First-principles data

crystal & space group & system & measured & theory & remark & result \\
\hline
Ba3BeN2O & #123 & - & - & SevenNet-0 (machine-learned potential) & - & lowest Γ-point phonon frequency excluding acoustic modes (imaginary reported as negative) 31.98 cm^-1 \\
BeZn2S3 & #44 & at a pressure of 6 GPa & - & DFT (r2SCAN) & - & static dielectric constant ε0 8 \\
In2S2Se & #71 & - & - & mTASK & - & average electron effective mass 0.92 m0 \\
LaZnHfAs3 & P21/m & - & - & PET-OMat-S (machine-learned potential) & - & volume 23 Å³/atom \\
K2CdF6 & #225 & - & - & DFT (r2SCAN) & without LO-TO splitting & ω_max(Γ) 484 cm^-1 \\
TaMnRu2 & P4/mmm & - & - & hybrid DFT (HSE06) & - & DOS within ~0.2 eV of EF 0.330 states/eV per atom; DOS spin polarization near EF 63.78 %; max. atomic spin moment ms 4.132 μ_B \\
Al2Ga2SbAs3 & #25 & biaxially strained by +1.5% in the (001) plane, cell otherwise fixed & - & r²SCAN-L & - & strain-induced change in total energy 5.052 meV per atom; average in-plane stress (tensile positive) 2.125 GPa \\
Fe5Ge & #12 & - & - & DFT (PBEsol) & - & magnetic moment per atom 1.6 Bohr magnetons per atom \\
CoSb3 & Im-3 & at 1.5 GPa & CoSb3 (Im-3) at ambient pressure: volume = 23.05 Å³/atom (diffraction) & AM05 & - & volume 22 Å³/atom \\
Ca4ScGa5O13 & #82 & - & - & DFT (PBEsol) & - & polarization-averaged long-wavelength refractive index 1.800; optical birefringence (extraordinary minus ordinary) 0.013 \\
LaRhP & #187 & - & - & PET-OMAD-S (machine-learned potential) & - & volume 20 Å³/atom \\
ZnAlPS & #160 & (10-10) plane strained biaxially by -1% & - & LAK & - & calculated direct band gap 3.120 eV \\
BaSc2Mg & Fm-3m & - & - & vdW-DF3-opt2 & - & DOS within ~0.2 eV of EF 2.178 states/eV per atom; mean magnitude of the group velocity on the Fermi surface 1.583 10⁵ m/s \\
Cu2GeS3 & #44 & - & - & hybrid DFT (HSE06) & - & volume 19 Å³/atom \\
Rb2PbO3 & #36 & - & a = 10.838, b = 7.494, c = 6.011 Å (diffraction, on the paper's own axes); Rb2PbO3 (Pnma): density = 5.84 g/cm³ (single crystal, X-ray density, X-ray diffraction) & DFT (PBEsol) & - & ρ 5.849 g/cm³; mean distance to the closest neighbouring atom 2.335 Å; lattice parameter a 10.93 Å; lattice parameter b 7.316 Å; c-axis lattice parameter 6.051 Å; mean Rb-site bond distance (CN = 6) 2.945 Å \\
MgSc2O4 & Fd-3m & - & - & rigid-ion Morse (force field) & - & volume 12 Å³/atom \\
AgAlTe2 & R-3m & on the lattice of InAlTe2 & unstrained AgAlTe2 (chalcopyrite, I-42d): band gap = 2.35 eV & DFT (PBEsol) & - & calculated electronic band gap 0.0 eV \\
Fe2SnPb & #44 & - & - & BEEF-vdW & - & DOS within ~0.4 eV of EF 0.732 states/eV per atom; DOS spin polarization near EF -25.54 %; max. atomic spin moment ms 2.383 μ_B \\
Hf2MoAl3 & #166 & - & - & DFT (PBEsol) & - & DOS within ~0.2 eV of EF 0.678 states/eV per atom; polycrystalline shear modulus in the Voigt-Reuss-Hill approximation 90.46 GPa; Young's modulus E in the Hill approximation 224.5 GPa; second-order elastic constant C11 251.6 GPa; second-order elastic constant C12 83.63 GPa; second-order elastic constant C13 90.19 GPa \\
Hf3Bi & #223 & - & - & SCAN+rVV10 & - & volume 22 Å³/atom \\
SnGeSeTe & #160 & - & - & PET-OMAD-S (machine-learned potential) & - & formation energy from the elements -0.3 eV/atom \\
Hg3Mg3S5Te & #156 & - & - & DFT (PBEsol) & - & formation energy from the elements -0.8 eV/atom \\
TaTi3Mo4 & #47 & - & - & PET-OMat-S (machine-learned potential) & without LO-TO splitting & ω_max(Γ) 248 cm^-1 \\
ZrNbSb & #139 & (100) plane strained biaxially by +2% & - & DFT-LDA & - & calculated electronic band gap 0.0 eV \\